{"compound": "CsBaNiO3", "space_group": "Cmce, orthorhombic", "method": "PBE+U", "volume per atom [Å³/atom]": 19.2}
{"compound": "GaB5N4P2", "space_group": "Cm, monoclinic", "system": "at 1 GPa", "method": "PET-OMAD-S+D3(BJ) (machine-learned potential)", "volume per atom [Å³/atom]": 11.6}
{"compound": "Zn2Al5", "space_group": "C2/m, monoclinic", "method": "DFT (PBE)", "volume per atom [Å³/atom]": 16.2}
{"compound": "TaMo3", "space_group": "Immm, orthorhombic", "method": "EAM (force field)", "volume per atom [Å³/atom]": 16.1}
{"compound": "CoPd", "space_group": "Pmm2, orthorhombic", "system": "AFM, alternating (010) planes", "method": "DFT (PBEsol)", "volume per atom [Å³/atom]": 12.7}
{"compound": "ordered Cd0.5Hg0.5", "space_group": "P-6m2, hexagonal", "method": "PET-OMat-S (machine-learned potential)", "volume per atom [Å³/atom]": 24.8}
{"compound": "SnGe4Si7", "space_group": "Cm, monoclinic", "method": "SevenNet-0 (machine-learned potential)", "volume per atom [Å³/atom]": 22.6}
{"compound": "WAl3", "space_group": "I4/mmm", "method": "DFT (PBEsol)", "volume per atom [Å³/atom]": 15.0}
{"compound": "SrAu4CTe", "space_group": "R3m, rhombohedral", "method": "PET-MAD-S 1.6 (machine-learned potential)", "volume per atom [Å³/atom]": 21.7}
{"compound": "ordered Hf0.5Zr0.5O2", "space_group": "P21/m, monoclinic", "system": "biaxially strained by -1% in the (010) plane", "method": "PET-MAD-S 1.6 (machine-learned potential)", "volume per atom [Å³/atom]": 11.1}
{"compound": "AgCuCl2", "space_group": "P3m1, trigonal", "method": "GFN1-xTB (tight binding)", "volume per atom [Å³/atom]": 23.7}
{"compound": "InTaS2Se2", "space_group": "Pm, monoclinic", "system": "biaxially strained by +0.5% in the (100) plane", "method": "PBE+D3(BJ)", "volume per atom [Å³/atom]": 23.6}
{"compound": "Ti2TaRh6Pt3", "space_group": "Pmm2", "method": "r2SCAN meta-GGA", "volume per atom [Å³/atom]": 14.4}
{"compound": "CTiO4", "space_group": "Cmmm, orthorhombic", "method": "MACE-MPA-0 (machine-learned potential)", "volume per atom [Å³/atom]": 8.6}
{"compound": "GeSiO4", "space_group": "P-6m2", "method": "DFT (PBE)", "volume per atom [Å³/atom]": 19.2}
{"compound": "Bi", "space_group": "P4/nmm", "system": "at 4.5 GPa", "method": "r2SCAN meta-GGA", "volume per atom [Å³/atom]": 31.9, "lab value": "Bi (R-3m) at ambient pressure: volume 34.99 Å³/atom (4 K, diffraction)"}
{"compound": "ZrGeSi2O8", "space_group": "C2", "method": "SevenNet-l3i5+D3(BJ) (machine-learned potential)", "volume per atom [Å³/atom]": 16.0}
{"compound": "rock salt PbTe", "space_group": "Fm-3m, cubic", "system": "biaxially strained by -0.5% in the (001) plane", "method": "DFT (PBE)", "volume per atom [Å³/atom]": 35.0, "lab value": "unstrained PbTe (Fm-3m): volume 33.60 Å³/atom (diffraction)"}
{"compound": "ordered TiW0.5Mo0.5Si2", "space_group": "Pmm2, orthorhombic", "system": "biaxially strained by -1.5% in the (001) plane", "method": "DFT (PBEsol)", "volume per atom [Å³/atom]": 14.2}
{"compound": "R8 Sn", "method": "DFT (PBEsol)", "volume per atom [Å³/atom]": 30.2, "lab value": "Sn (I41/amd): volume 27.05 Å³/atom (diffraction)"}
{"compound": "ordered Ta0.5Nb0.5Se4", "space_group": "P422, tetragonal", "method": "DFT (PBEsol)", "volume per atom [Å³/atom]": 22.5}
{"compound": "Cs2ZnSeSO6", "space_group": "R-3m", "system": "R-3m order with 0% unlike pairs", "method": "DFT (PBEsol)", "volume per atom [Å³/atom]": 16.8}
{"compound": "ordered Ge0.2Si0.8C", "space_group": "R3m, rhombohedral", "method": "DFT (PBE)", "volume per atom [Å³/atom]": 10.8}
{"compound": "BaY2Zr", "space_group": "P-6m2, hexagonal", "system": "-0.5% uniaxial deformation along [1-100]", "method": "DFT (PBEsol)", "volume per atom [Å³/atom]": 31.8}
{"compound": "ordered Zr0.5Ti0.5Cu", "space_group": "Amm2, orthorhombic", "system": "biaxially strained by -1.6% in the (100) plane", "method": "PET-OMAD-S (machine-learned potential)", "volume per atom [Å³/atom]": 15.2}
{"compound": "TiRuO4", "space_group": "P-421m, tetragonal", "method": "DFT-LDA", "volume per atom [Å³/atom]": 10.1}
{"compound": "TmCr4C4", "space_group": "P42/n, tetragonal", "method": "DFT (PBE)", "volume per atom [Å³/atom]": 10.2}
{"compound": "NbZr2O6", "space_group": "P-3m1", "method": "r2SCAN meta-GGA", "volume per atom [Å³/atom]": 10.8}
{"compound": "PbHgSe2", "space_group": "R-3m, rhombohedral", "method": "MACE-MPA-0 (machine-learned potential)", "volume per atom [Å³/atom]": 26.9}
{"compound": "rock salt CdO", "method": "DFT (PBEsol)", "volume per atom [Å³/atom]": 12.9, "lab value": "volume 12.95 Å³/atom (diffraction)"}
{"compound": "GeBi2Sb2I2", "space_group": "R-3m, rhombohedral", "method": "vdW-DF-cx", "volume per atom [Å³/atom]": 33.4}
{"compound": "Ga5AlN6", "space_group": "P31m, trigonal", "system": "+2% uniaxial deformation along [11-20]", "method": "PET-OMat-S (machine-learned potential)", "volume per atom [Å³/atom]": 11.7}